First-principles data

* Ge3C in P63mc, +2.25% biaxial strain in the (0001) plane, other dimensions held: GGA-PBE DOS near EF (about ±0.2 eV) 0.143 states/eV per atom, E_strained − E_unstrained 9.467 meV/atom, avg. in-plane stress (+ = tension) 3.934 GPa
* 1T-SnSe2 in P-3m1: HSE computed bandgap 1.00 eV; vs lab value: band gap = 1.0 eV (CdI2 type (C6), indirect)
* Ge2Sn in P3m1, under biaxial strain of -2.25% in the (0001) plane: GGA-PBE volume per atom 26.9 Å³ per atom
* MnP-type NiSi in Pnma, (001)-plane biaxial strain: +2%, cell clamped out of plane: GFN1-xTB (tight binding) (remark: doubtful: it relaxed to a cell whose proportions differ from the given one's by over 8%) E_strained − E_unstrained 7.312 meV/atom, avg. in-plane stress (+ = tension) 3.882 GPa
* ordered Mg0.5Zn0.5O in R-3m, under biaxial strain of -1% in the (0001) plane: GGA-PBEsol computed min. direct gap 2.967 eV; vs lab value: Mg0.5Zn0.5O (alloy, P63mc): band gap = 4.5 eV (film)
* P-AuBr: MACE-MPA-0+D3(BJ) (machine-learned potential) volume per atom 27.5 Å³ per atom; vs lab value: volume = 28.02 Å³/atom (diffraction)
* ordered InGa0.5Al1.5PN2 in P1, under biaxial strain of +1.2% in the (001) plane: GGA-PBE unit cell dimension a 5.731 Å, b-axis lattice constant 6.107 Å, cell length c 6.066 Å, calculated density 4.478 g/cc, avg. NN distance rNN 2.058 Å, shortest Ga nearest-neighbour distance 1.963 Å
* gahnite (Al2ZnO4): PBE0@PBE computed min. direct gap 6.706 eV
* HgZnSSe in R3m, +3% biaxial strain in the (0001) plane: Stillinger-Weber (force field) frequency of the lowest Γ-point optical mode (negative values denote imaginary frequencies) 74.44 cm-1
* ordered Sn0.25Si0.25Ge0.5 in Cm, -1% [100] uniaxial strain: DFT-LDA (remark: doubtful: the gap is so narrow that the bands may be crossed or inverted) computed min. direct gap 0.059 eV
* B1 CdTe: revTPSS DOS near EF (about ±0.2 eV) 0.391 states/eV per atom, mean Fermi velocity ⟨vF⟩ 5.323 10⁵ m/s
* TiGe in P63/mmc: DFT-LDA (remark: without LO-TO splitting) top zone-centre optical mode 340 cm-1
* B6N5P in Cm, +2% biaxial strain in the (010) plane: GFN1-xTB (tight binding) E_strained − E_unstrained 13.53 meV/atom, avg. in-plane stress (+ = tension) 15.19 GPa
* Sn2HfGeO8 in Cmm2: MACE-MPA-0 (machine-learned potential) Hill shear modulus 96.85 GPa, Young's modulus (Voigt–Reuss–Hill average) 247.7 GPa, ν_VRH 0.279, longitudinal sound speed in the polycrystalline material 6.615 km/s, speed of sound (shear waves, polycrystal) 3.663 km/s, Debye temperature from elastic constants 533.4 K
* SnPb4SeTe4 in Imm2, +2.4% [001] uniaxial strain: GGA-PBE maximum first-shell Sn–neighbour separation r_max 3.266 Å, avg. transverse strain εT -0.489 %
* In6ZnGeN8 in P3m1: GFN1-xTB (tight binding) bulk modulus B0 74 GPa
* rock-salt AgF in Fm-3m, -2.4% [001] uniaxial strain: GGA-PBEsol (remark: doubtful) DOS near EF (about ±0.2 eV) 0.228 states/eV per atom
* Na2TeCl3Br3 in R3m: GGA-PBE computed bandgap 1.99 eV
* InGaSb2 in P3m1: PET-OMAD-S (machine-learned potential) bulk modulus B0 44 GPa
* TiSiO4 in P63, in the GeSiO4 lattice: GGA-PBE avg. NN distance rNN 1.647 Å
* ordered W0.5Mo0.5Se2 in P-6m2, under biaxial strain of +0.75% in the (0001) plane: HSE06@PBE computed bandgap 1.19 eV; vs lab value: W0.5Mo0.5Se2 (monolayer, P63/mmc): optical gap = 1.65 eV (monolayer, 12 K, photoluminescence)
* MoSe2, nanosheet, εyy = +2.4%, other strain components zero, y in-plane and ⊥ shortest lattice vector: DFT-LDA ionization potential 5.46 eV
* Nb in Im-3m: GFN1-xTB (tight binding) ΔE vs. FCC -156.6 meV/atom
* NbSi in Cmmm: SCAN DOS near EF (about ±0.2 eV) 0.495 states/eV per atom